- SrMn2Sb2 in P-3m1: r²SCAN lattice parameter along the a axis 4.587 Å, cell length c 7.754 Å; vs experimental value: a = 4.589, c = 7.753 Å (trigonal CaAl2Si2-type, 300 K, hexagonal setting, powder XRD)